DFT results

- TlSe-type InGaTe2 [I4/mcm], (100) surface, 12.4 Å film: HISS ionisation energy 5.56 eV
- (100)-oriented tetragonal LaAu$_2$GaSi surface [P4/nmm], 10.8 Å thick layer: r²SCAN WF 4.08 eV
- hexagonal RhZn$_2$Ga [P6$_3$/mmc]: LDA (remark: doubtful: it includes the strain energy of another functional's geometry) ΔE$_f$ -0.33 eV/atom
- orthorhombic Ge$_8$SiC [Imm2], neutral Ge vacancy (site 7 of 8), 50 atoms/cell: LDA DOS near E$_F$ (about ±0.4 eV) 0.117 states/eV per atom
- PdAu2Sn4 [C2/m], (110) surface, 7.8 Å film: HSE DOS near E$_F$ (about ±0.2 eV) 0.362 states/eV per atom
- monoclinic In$_3$GaTeSe$_3$ [Pm], sheet, 1-layer slab: r2SCAN+D3(BJ) ΔE$_f$ -0.54 eV/atom
- VPt [P4/mmm]: MEAM (force field) volume per atom 14.0 Å^3/atom [lab value: volume = 14.08 Å³/atom (diffraction)]
- tetragonal IrNi$_4$Zn$_5$ [P4/mmm]: PET-OMat-S (machine-learned potential) (remark: without LO-TO splitting) highest optical phonon frequency at Γ 234 1/cm
- (11-20)-oriented rhombohedral MgHfAs$_2$ surface [R3m], 3.8 Å thick layer: r²SCAN surface energy σ 0.73 J m⁻²
- (010)-oriented monoclinic Al$_3$B$_2$P$_4$As surface [Cm], 3.6 Å thick layer: LDA (remark: doubtful: it includes the strain energy of another functional's geometry) surface energy σ 0.84 J m⁻²
- rhombohedral TiCoPtAl [R3m]: OFR2 highest spin magnetic moment among all atomic sites 1.456 μ_B
- (100)-oriented rutile-type silica surface, 8.4 Å thick layer: GGA-PBEsol calculated bandgap energy 4.70 eV [lab value: bulk SiO2 (P42/mnm): optical gap = 8.75 eV (single crystal, 290 K, optical absorption threshold)]
- hexagonal YRu$_6$As$_4$ [P-6m2]: r2SCAN+D3(BJ) (remark: doubtful: the average over energy may be far from the value at the Fermi level itself, and can even change the other way) DOS near E$_F$ (about ±0.4 eV) 0.504 states/eV per atom
- tetragonal LiLa$_2$AuO$_2$Te$_2$ [P-4m2], neutral Au antisite on the Te site, 32 atoms/cell: GGA-PBEsol (remark: doubtful) net μ$_{spin}$ per cell 0.432 μ_B, highest spin magnetic moment among all atomic sites 0.037 μ_B
- PrAu2In [Fm-3m]: PET-OMat-S (machine-learned potential) volume per atom 23.1 Å^3/atom [lab value: volume = 21.95 Å³/atom (diffraction)]
- orthorhombic molybdenum diarsenide (MoAs$_2$) [Cmc2$_1$]: MS1 (remark: doubtful: it includes the strain energy of another functional's geometry) ΔE$_f$ -0.24 eV/atom